{"formula": "Nb6V7", "sg": "R-3m, No. 166", "xc": "r²SCAN", "average vacancy-set energy [eV]": 2.79}
{"formula": "AgGaTe2", "sg": "I-42d", "case": "(110) surface", "xc": "band alignment in G0W0 (on r2SCAN's bands)", "quasiparticle ionisation energy (IE) from G_0W_0 [eV]": 5.78, "G0W0 electron affinity [eV]": 4.36}
{"formula": "LaPd2Pt3", "sg": "P6/mmm, No. 191", "case": "Cu(i) center", "xc": "r²SCAN", "remark": "with one Pd atom pushed out of its site, with the framework broken", "binding energy of a single interstitial Cu atom [eV]": -0.48}
{"formula": "AgInTe2", "sg": "I-42d", "case": "(102) surface", "xc": "r²SCAN", "E_surf [J m⁻²]": 0.3}
{"formula": "ScHf3Zr2", "sg": "P-62m", "case": "(30-32) surface", "xc": "r²SCAN", "E_surf [J m⁻²]": 2.0}
{"formula": "K2Pd2Sb", "sg": "R-3m, No. 166", "case": "Va(Pd)^× center", "xc": "r²SCAN", "ΔM_tot per vacancy [μB]": 0.01}
{"formula": "CuPt-ordered Ga2AsP", "sg": "R3m, No. 160", "case": "(11-20)-oriented surface", "xc": "r²SCAN", "valence band maximum below the vacuum level [eV]": 5.3}
{"formula": "Hf7MoO16", "sg": "P1, No. 1", "case": "(001)-oriented surface", "xc": "r²SCAN", "remark": "may be polar", "E_surf [J m⁻²]": 1.4}
{"formula": "Fe2TiO5", "sg": "C2/c, No. 15", "xc": "r²SCAN", "shear modulus of elasticity [GPa]": 87, "Young's modulus of elasticity [GPa]": 228}
{"formula": "CuRh2Te4", "sg": "Fd-3m, No. 227", "xc": "r²SCAN", "shear modulus of elasticity [GPa]": 25, "Young's modulus of elasticity [GPa]": 69}
{"formula": "YHO", "sg": "R-3m, No. 166", "xc": "r²SCAN", "ε_STH − ε_VBM [eV]": 2.53, "STH binding energy [eV]": 0.439}
{"formula": "rock-salt TaC", "sg": "Fm-3m", "case": "(100) surface, slab: large", "xc": "r²SCAN", "E_ads(H) from r2SCAN [eV]": -0.03}
{"formula": "GdCuO2", "sg": "R-3m", "xc": "r2SCAN+U", "cell volume per atom [A^3/atom]": 16}
{"formula": "Pr2Sn2O7", "sg": "Fd-3m", "xc": "G₀W₀@r2SCAN, before the exciton", "remark": "4f levels left out", "computed G0W0 band gap without excitonic effects [eV]": 4.92}
{"formula": "ThIrSi3", "sg": "I4mm, No. 107", "case": "(100)-oriented surface", "xc": "r²SCAN", "E_surf [J m⁻²]": 1.4}
{"formula": "scheelite-type NaTcO4", "case": "(101)-oriented surface", "xc": "r2SCAN+rVV10", "remark": "about 1.1 eV more on a face of like energy", "depth of the conduction band minimum below the vacuum level in semilocal DFT [eV]": 4.16, "semilocal ionization energy [eV]": 7.24}
{"formula": "MgZn15O16", "sg": "Cm, No. 8", "xc": "r2SCANh", "net spin moment [μB per atom]": 0.0}
{"formula": "LaAgSb2", "sg": "P4/nmm, No. 129", "xc": "r²SCAN", "r2SCAN adsorption energy of O relative to that of OOH [eV]": -2.93}
{"formula": "Mn3Co", "sg": "Cmcm, No. 63", "xc": "r²SCAN", "average vacancy-set energy [eV]": 1.49}
{"formula": "V6SiC3", "sg": "P21/m, No. 11", "case": "(20-1)-oriented surface", "xc": "r²SCAN", "work function Φ [eV]": 4.3}
{"formula": "TaW3", "sg": "Immm, No. 71", "case": "(114)-oriented surface", "xc": "r²SCAN", "E_surf [J m⁻²]": 3.7}
{"formula": "CuScS2", "sg": "P3m1, No. 156", "xc": "HSE06", "computed band gap E_g [eV]": 1.9, "experiment": "band gap 1.8 eV (optical absorption)"}
{"formula": "Zr4CN3", "sg": "R-3m, No. 166", "xc": "r²SCAN", "volumetric mass density [g/cm^3]": 7.05, "formation energy ΔE_cp relative to the most competing phases [meV atom⁻¹]": 14, "E_coh per atom [eV per atom]": 7.31, "DOS at the Fermi level [per eV per atom]": 0.29}
{"formula": "Hg8Cd15PdSe16S8", "sg": "P1, No. 1", "xc": "r2SCAN+rVV10", "computed band gap E_g [eV]": 0.4}